- rhombohedral PbSiBiSb (R3m): LDA softest optical mode frequency at q = 0 (negative if unstable) 22.69 cm⁻¹
- tetragonal La₂TiFeO₆ (P4/mmm): GGA-PBEsol atomic volume 11 Å^3/atom
- rock-salt AgCl (Fm-3m): PET-OMAD-S (machine-learned potential) atomic volume 20 Å^3/atom [experiment: volume 21.33 Å³/atom (diffraction)]
- SnO, sheet, +1.5% biaxial strain in its plane: GGA-PBEsol calculated direct gap Eg,dir 2.714 eV